DFT results

DFT (r2SCAN) gives Cs2PtNiH6 in P-3m1 a lattice constant a of 6.277 Å, a lattice constant c of 4.985 Å, a density of 5.130 g/cm³, a mean distance to the nearest neighbour of 2.030 Å and a mean distance from Pt to its 6 nearest neighbours of 1.743 Å.
DFT (r2SCAN) predicts that Co substituting for Pt (site 1 of 2) in Ti3Pt2NiSi3 in P3m1 (1 in 8) has a lattice constant a of 4.052 Å, a lattice constant c of 9.978 Å, a mean distance from the doped site to its 8 nearest neighbours of 2.404 Å and a change in volume per atom of -1.446 %.
DFT (r2SCAN) gives the Pd-Ag compound Pd5Ag4 in I4/mmm a lattice constant a of 8.496 Å and a lattice constant c of 3.954 Å.
DFT (PBEsol) gives Zn substituting for Al (10-fold site) in LaFe4Al8 in C2/m (1 in 16) a lattice constant a of 10.09 Å, a lattice constant b of 8.739 Å, a lattice constant c of 4.982 Å, a mean distance from the doped site to its 10 nearest neighbours of 2.662 Å and a change in volume per atom of -0.072 %.
DFT (r2SCAN) predicts that S substituting for Te (next to 3 Pb and 3 Sn) in MgPb3Sn2Te6 in P-1 (1 in 18) has a lattice constant a of 4.497 Å, a lattice constant b of 9.050 Å, a lattice constant c of 10.06 Å, a mean distance from the doped site to its 6 nearest neighbours of 3.093 Å and a change in volume per atom of -0.872 %.
r2SCAN+D3(BJ) predicts that Bi-site Sr (SrBi) in rhombohedral dibismuth triselenide in R-3m (substituted fraction x = 1/14) has a lattice constant a of 4.153 Å, a lattice constant c of 29.25 Å, a mean distance from the doped site to its 6 nearest neighbours of 3.068 Å and a change in volume per atom of 0.026 %.
DFT (r2SCAN) predicts that niobium tungsten germanide (Nb4WGe3) in I4/mcm has a lattice constant a of 10.10 Å, a lattice constant c of 5.119 Å, a density of 9.835 g/cm³, a mean distance to the nearest neighbour of 2.646 Å and a shortest distance between two atoms of 2.560 Å.
DFT (r2SCAN) predicts that Al-site Si (SiAl) (site 1 of 2) in gallium aluminum phosphide (GaAl5P6) in P31m (substituted fraction x = 1/15) has a lattice constant a of 6.691 Å, a lattice constant c of 6.306 Å, a mean distance from the doped site to its 4 nearest neighbours of 2.299 Å and a change in volume per atom of -0.671 %.
DFT (r2SCAN) gives Cu substituting for Zn in SrMgZn in P-6m2 (1 in 12) a lattice constant a of 4.840 Å, a lattice constant c of 4.273 Å, a mean distance from the doped site to its 3 nearest neighbours of 2.808 Å and a change in volume per atom of -1.407 %.
DFT (r2SCAN) gives Ga-site Li (LiGa) in Ca-Zn-Ga compound CaZn3Ga in I4mm (substituted fraction x = 1/5) a lattice constant a of 4.177 Å, a lattice constant c of 10.73 Å, a mean distance from the doped site to its 5 nearest neighbours of 2.545 Å and a change in volume per atom of 0.400 %.
DFT (r2SCAN) gives Mn substituting for Fe (site 1 of 4) in ScTi3Fe8 in R3m (1 in 24) (remark: doubtful) a lattice constant a of 4.867 Å, a lattice constant c of 23.96 Å, a mean distance from the doped site to its 6 nearest neighbours of 2.482 Å and a change in volume per atom of 0.330 %.
DFT (r2SCAN) gives ZrHfCSb in P-3m1 a lattice constant a of 3.440 Å, a lattice constant c of 13.80 Å, a density of 9.470 g/cm³, a mean distance to the nearest neighbour of 2.488 Å and a shortest distance between two atoms of 2.316 Å.
r2SCAN+rVV10 gives GeBiGaTe4 in C2/m a lattice constant a of 27.57 Å, a lattice constant b of 4.190 Å, a lattice constant c of 7.290 Å, a density of 6.828 g/cm³, a mean distance to the nearest neighbour of 2.864 Å and a β of the conventional cell of 95.54 °.
hybrid DFT (HSE06) gives LiScSi2O6 in C2/c a lattice constant a of 9.805 Å, a lattice constant b of 9.005 Å, a lattice constant c of 5.366 Å, a density of 3.057 g/cm³, a mean distance to the nearest neighbour of 1.698 Å and a β of the conventional cell of 110.6 °. Experiment gives it a = 9.805, b = 8.949, c = 5.358 Å (powder, 295 K, X-ray diffraction, on the paper's own axes).
DFT (PBEsol) gives a (001) thin film of nickel bismuth telluride (Ni3Bi2Te2) (with a thickness of about 12 Å, orientation given in the ordered crystal's own axes) a lattice constant a of 4.031 Å, a lattice constant b of 12.27 Å, a mean distance to the nearest neighbour of 2.564 Å and a height between the outermost atoms of 9.112 Å.
DFT (r2SCAN) predicts that the Sr-Pd-Zn-Ga compound SrPdZnGa2 in I-4m2 has a lattice constant a of 4.428 Å and a lattice constant c of 10.30 Å.
DFT (r2SCAN) predicts that cadmium platinum rhodium oxide (CdPtRh2O6) in Cmmm has a lattice constant a of 7.155 Å, a lattice constant b of 10.28 Å and a lattice constant c of 3.110 Å.
DFT (r2SCAN) gives Sn substituting for S in Cu3AsS4 in I-42m (1 in 16) a lattice constant a of 5.297 Å, a lattice constant c of 10.62 Å, a mean distance from the doped site to its 4 nearest neighbours of 2.638 Å and a change in volume per atom of 2.727 %.
DFT (r2SCAN) gives vanadium-site Nb (Nb(V)) in ordered TiVGe0.5Si0.5 in P4mm (substituted fraction x = 1/8) a lattice constant a of 3.569 Å, a lattice constant c of 7.025 Å, a mean distance from the doped site to its 8 nearest neighbours of 2.602 Å and a change in volume per atom of 1.723 %.
DFT (r2SCAN) predicts that Hf-site Zr (ZrHf) (site 1 of 2) in calcium hafnium sulfide (CaHf4S8) in R-3m (substituted fraction x = 1/8) has a lattice constant a of 7.238 Å, a lattice constant c of 20.02 Å, a mean distance from the doped site to its 6 nearest neighbours of 2.577 Å and a change in volume per atom of 0.668 %.
DFT (r2SCAN) predicts that Ti-site Ge (GeTi) in gamma′-Co3Ti (doped with 12.5% germanium) (remark: doubtful) has a lattice constant a of 3.583 Å, a mean distance from the doped site to its 12 nearest neighbours of 2.512 Å and a change in volume per atom of -0.371 %.
DFT (r2SCAN) gives Ge substituting for In in InGa2AlP4 in Pmm2 (1 in 4) a lattice constant a of 3.914 Å, a lattice constant b of 3.927 Å, a lattice constant c of 11.14 Å, a mean distance from the doped site to its 4 nearest neighbours of 2.422 Å and a change in volume per atom of -0.956 %.
DFT (PBEsol) predicts that Mn7P4 in P-6m2 has a lattice constant a of 6.787 Å and a lattice constant c of 3.152 Å.
DFT (r2SCAN) predicts that Nb-site Mo (MoNb) in Nb-Cu compound NbCu2 in P6/mmm (substituted fraction x = 1/12) has a lattice constant a of 4.254 Å, a lattice constant c of 2.570 Å, a mean distance from the doped site to its 14 nearest neighbours of 2.725 Å and a change in volume per atom of -0.453 %.
DFT (PBEsol) predicts that BaH2I2O7 in C2/c has a lattice constant a of 13.14 Å, a lattice constant b of 7.951 Å, a lattice constant c of 8.931 Å and a β of the conventional cell of 131.5 °. Experimentally, BaH2I2O7 (C2/c) has b = 7.981 Å (single crystal, 295 K, single-crystal X-ray diffraction, on the paper's own axes).
DFT (r2SCAN) predicts that Cd-site Ga (GaCd) (site 1 of 2) in ordered Mg0.25Cd0.75Te in I-42m (substituted fraction x = 1/12) has a lattice constant a of 6.560 Å, a lattice constant c of 12.97 Å, a mean distance from the doped site to its 4 nearest neighbours of 2.808 Å and a change in volume per atom of -0.028 %.
DFT (r2SCAN) gives silver copper indium selenide (AgCuIn2Se4) in I-42m a lattice constant a of 5.947 Å, a lattice constant c of 11.86 Å, a density of 5.678 g/cm³, a mean distance to the nearest neighbour of 2.494 Å and a shortest distance between two atoms of 2.412 Å.
DFT (r2SCAN) gives the La-Zn compound La8Zn in I4/mmm a lattice constant a of 10.95 Å, a lattice constant c of 5.068 Å, a density of 6.430 g/cm³, a mean distance to the nearest neighbour of 3.440 Å and a shortest distance between two atoms of 3.395 Å.
DFT (r2SCAN) gives Fe4CoAl in P4/mmm a lattice constant a of 2.944 Å and a lattice constant c of 8.230 Å.
DFT (r2SCAN) predicts that GeSi3C in R3m has a lattice constant a of 3.588 Å and a lattice constant c of 44.87 Å.
r2SCAN+D3(BJ) gives Se-site P (PSe) in Hf3S4SeTe in Cm (substituted fraction x = 1/4) a lattice constant a of 19.30 Å, a lattice constant b of 3.658 Å, a lattice constant c of 6.248 Å, a mean distance from the doped site to its 3 nearest neighbours of 2.510 Å and a change in volume per atom of -0.456 %.
DFT (r2SCAN) predicts that barium tungsten oxide (BaW4O12) in Im-3m has a lattice constant a of 7.725 Å.